* Zr₂GeN (space group #194): isotropic Eliashberg theory in r2SCAN superconducting critical temperature T_c from the isotropic Eliashberg equations 3.6 K
* H-LaBO₃ (space group #11): DFT-HSE06 V/N 12.9 Å³/atom; vs experimental value: volume = 12.86 Å³/atom (diffraction)
* MgZn2-type Li₂Ca, spin-orbit: if heavy: DFT-r2SCAN electron-phonon resistivity at 300 K along the direction of highest conductivity 8.10 μΩ·cm, electrical resistivity anisotropy ratio (max/min) 1.42, Ziman resistivity ρ_e-ph at T = 77 K (r²SCAN plus SOC correction, if any) 1.17 μΩ·cm, phonon-limited TCR at 300 K (r2SCAN, including any SOC correction) 0.376 % per K, Drude momentum relaxation time of electrons at 300 K in r2SCAN, with any spin-orbit coupling correction included 22.1 fs, r2SCAN plasma energy including any spin-orbit correction 4.97 eV
* Y₂SiCl₂ (space group #166): DFT-HSE06 computed smallest direct band-gap energy E_g,dir 0.89 eV